crystal & space group & case & theory & remark & calculated band gap [eV] & lab value \\
\hline
Ag & R-3m, #166 & (0001) slab, slab thickness = 21.8 Å & PBE & - & 0.00 & bulk Ag (Fm-3m): band gap 0 eV (a metal, no gap) \\
ordered Hg$_{0.5}$Cd$_{0.5}$Te & I-42d, #122 & - & HSE06 & - & 0.79 & - \\
ordered Sn$_{0.2}$Si$_{0.8}$C & R3m, #160 & - & PBE & - & 1.08 & - \\
chalcopyrite LiInTe$_{2}$ & I-42d, #122 & - & HSE06 & - & 2.34 & band gap 1.5 eV (tetragonal, direct) \\
ZrS2 & P21/c & (010) surface, 9.5 Å film & PBEsol & - & 0.75 & bulk ZrS2 (phase not stated): band gap 1.68 eV (indirect) \\
orthorhombic WP & - & - & r2SCAN & - & 0.00 & band gap 0 eV (a metal, no gap) \\
Ta2C & Pbcn & - & PBEsol & - & 0.00 & Ta2C (hexagonal): band gap 0 eV (metallic, no gap) \\
InGa$_{4}$As$_{4}$Sb & R3m, #160 & (11-20) slab, slab thickness = 6.2 Å & HSEsol & - & 0.70 & - \\
Cs$_{4}$PF & Pmn2$_{1}$, #31 & (100) slab, slab thickness = 11.4 Å & PBEsol & - & 0.00 & - \\
K$_{2}$PdCl$_{6}$ (potassium palladium chloride) & Fm-3m, #225 & - & GLLB-SC & - & 2.29 & - \\
LuHf$_{2}$Zr intermetallic & P-6m2, #187 & (11-20) slab, slab thickness = 4.8 Å & PBE & - & 0.00 & - \\
cubic antiperovskite Ca3GeO & Pm-3m & - & B3LYP & - & 0.95 & Ca3GeO (Imma): optical gap 0.8 eV (from a Tauc plot for a direct gap, at room temperature, by diffuse reflectance, on a pressed powder) \\
anticotunnite Na$_{2}$S & - & (010) slab, slab thickness = 8.6 Å & HSE06 & - & 2.76 & - \\
TaWN$_{2}$ (tantalum tungsten nitride) & Pmn2$_{1}$, #31 & (100) slab, slab thickness = 6.1 Å & WC & - & 0.00 & - \\
AlSb & F-43m & - & PBE0@PBE & - & 2.43 & band gap 1.6 eV \\
IrCo2Ni & - & (100) film, about 10 Å thick ({100} on the underlying tetragonal axes) & r2SCAN & - & 0.00 & - \\
CoCuSn$_{2}$ intermetallic & P-3m1, #164 & (10-10) slab, slab thickness = 6.9 Å & PBE & - & 0.00 & - \\
2H-VS$_{2}$ & - & nanosheet, N = 3 layers & PBE+D3(BJ) & - & 0.00 & - \\
ordered Si$_{0.5}$Ge$_{0.5}$ & C2/m, #12 & (001) slab, film thickness: 20.1 Å, termination: H & HSE06@PBE & - & 1.39 & Si0.5Ge0.5 (alloy, amorphous): optical gap 1.45 eV (film, hydrogenated a-Si,Ge:H, about 50 at.% Ge, glow discharge, Tauc plot) \\
In$_{2}$Al$_{2}$SSe$_{3}$ & P3m1, #156 & - & PBE+D3(BJ) & - & 1.03 & - \\
Na$_{2}$ReI$_{6}$ (sodium rhenium iodide) & R-3, #148 & nanosheet, N = 2 layers & rev-vdW-DF2 & - & 0.67 & - \\
InP (indium phosphide) & - & (110) slab, slab thickness = 6.3 Å & PBE & - & 0.74 & bulk InP (sphalerite, F-43m): band gap 1.35 eV (at Γ) \\
CoSi$_{2}$ (cobalt silicide) & - & (111) slab, about 12 Å thick, with tungsten in place of the outermost silicon & WC & - & 0.00 & - \\
Hf$_{2}$NbN$_{3}$ (hafnium niobium nitride) & Immm, #71 & (001) slab, slab thickness = 14.2 Å & revPBE & - & 0.00 & - \\
MoSTe & P-3m1, #164 & nanosheet, N = 4 layers & LDA & doubtful: the gap is so narrow that the bands may be crossed or inverted & 0.06 & - \\
GeSi2N4 & Pm & - & PBE0 & - & 6.03 & - \\
Be$_{3}$ZnS$_{2}$Se$_{2}$ & R3m, #160 & (11-20) slab, slab thickness = 5.4 Å & PBEsol & - & 1.81 & - \\
BiPO$_{4}$ & Cmcm, #63 & (100) slab, slab thickness = 10.5 Å & HSE06@PBE & - & 4.70 & BiPO4 (P21/c): optical gap 3.8 eV (from a Tauc plot for an indirect gap, at an unstated temperature, by diffuse reflectance, on a powder) \\
YInB$_{2}$N$_{4}$ & Cm, #8 & (010) slab, slab thickness = 4.3 Å & HSE06@PBE & - & 1.70 & - \\
Hf$_{2}$S$_{3}$O & P2$_{1}$, #4 & (001) slab, slab thickness = 6.6 Å & HSE06@PBE & - & 2.67 & - \\
HfSnS$_{4}$ (hafnium tin sulfide) & C2/m, #12 & nanosheet, N = 2 layers & WC & - & 0.20 & - \\
CdTe (cadmium telluride) & - & (110) slab, slab thickness = 11.7 Å & PBE0@PBE & - & 2.60 & bulk CdTe (F-43m): band gap 1.44 eV \\